| Compound | Symmetry | System | Theory | Result | measured |
|---|---|---|---|---|---|
| MoS3 | - | sheet, +1% biaxial strain in its plane | PBEsol | energy relative to the unstrained structure 0.596 meV atom⁻¹; average in-plane stress (tensile positive) 0.320 N/m | - |
| cubic perovskite SrCoO3 | Pm-3m | +1% biaxial strain in the (001) plane | LAK | net magnetic moment μ 0.64 μB per atom | SrCoO3 (Pm-3m): net moment = 0.5 μB/atom (on a bulk sample) |
| ZrSe2 | P4_2/nmc, tetragonal | - | HSE06 | calculated direct band gap 1.253 eV | ZrSe2 (P-3m1): smallest direct gap = 1.61 eV |
| stannite Cu2MnSnS4 | - | +0.75% biaxial strain in the (100) plane | WC | D(E) averaged from about 0.2 eV below to about 0.2 eV above E_F 0.104 states/eV per atom; spin polarisation in the vicinity of the Fermi level 17.07 %; highest spin moment of any atom 4.252 μB | Cu2MnSnS4 (I-42m): ordered moment = 4.28 μB (for Mn, at 2 K, by neutron diffraction, on a single crystal) |
| β-Si3N4 | - | at 3 GPa | GFN1-xTB (tight binding) | cell volume per atom 11.2 Å³/atom | Si3N4 (P63/m) at ambient pressure: volume = 10.40 Å³/atom (295 K, diffraction) |
| GaAlO3 | R32, rhombohedral | +0.5% biaxial strain in the (0001) plane | PBEsol | ε_⊥ (normal to the (0001) plane) -0.317 % | - |
| MoBr3 | P6_3/mcm, hexagonal | - | LDA | net magnetic moment μ 0.54 μB per atom | - |
| anhydrite (CaSO4) | - | -0.8% biaxial strain in the (001) plane | r²SCAN | calculated direct band gap 7.504 eV | - |